an optimally tuned hybrid gives V2O5 (space group Pnma, no. 62) a calculated bandgap energy of 3.8 eV. Measurements on V2O5 (Pmmn) find a band gap of 2.17 eV.

r2SCAN predicts that copper at an interstitial site (Cu(i)) in LaPd2Pt3 (space group P6/mmm, no. 191) (remark: with one Pd atom pushed out of its site) has a relaxation volume of one Cu interstitial of 5.6 Å^3.

RPBE predicts that DyTl (space group Pm-3m, no. 221) (compare: structure) (remark: 4f levels left out) has a V0 (RPBE) of 28.43 Å³/atom and a RPBE formation energy of -0.287 eV per atom. As measured, it has a volume of 26.22 Å³/atom (diffraction).

r2SCAN predicts that the TiTaCu(102) surface (space group P4/nmm, no. 129) has a work function Φ of 3.8 eV.